Computed values

According to PET-MAD-S 1.6 (machine-learned potential), CdSiPAs (I212121) has an atomic volume of 22.6 Å3/atom.
According to DFT (PBEsol), ordered CuIn0.5Ga0.5Se1.5S0.5 (P1, No. 1) has an atomic volume of 21.9 Å3/atom.
According to DFT (PBEsol), Ge2PbSi8Sn (P1, No. 1) (+2.4% biaxial strain in the (010) plane) has an atomic volume of 23.5 Å3/atom.
At the optB88-vdW level, HgZn3S2Te2 (P3m1) shows an atomic volume of 26.6 Å3/atom.
According to SOGGA, HfCuNiAl (P63mc) has an atomic volume of 14.3 Å3/atom.
According to MEAM (force field), C3Si2 (I-4m2, No. 119) (at 5 GPa) has an atomic volume of 8.9 Å3/atom.
At the r2SCAN+rVV10 level, HgGaCl (P3m1) shows an atomic volume of 26.7 Å3/atom.
At the hybrid DFT (HSE06) level, Hg2MgS6Zn3 (Cm, No. 8) shows an atomic volume of 22.3 Å3/atom.
At the DFT (PBEsol) level, ordered ZnGePSb0.5As0.5 (P1, No. 1) shows an atomic volume of 22.2 Å3/atom.
According to MACE-MPA-0 (machine-learned potential), ThCr2Si2-type Ir2Si2Sm has an atomic volume of 17.0 Å3/atom.
At the AM05 level, lead niobate (C2/m, No. 12) (+3% biaxial strain in the (001) plane) shows an atomic volume of 15.4 Å3/atom. When unstrained PbNb2O6 (R3m) is measured, the volume is 13.62 Å³/atom (diffraction).
According to hybrid DFT (HSE06), IrPdO4 (Cmmm) (+1.5% biaxial strain in the (001) plane) has an atomic volume of 10.7 Å3/atom.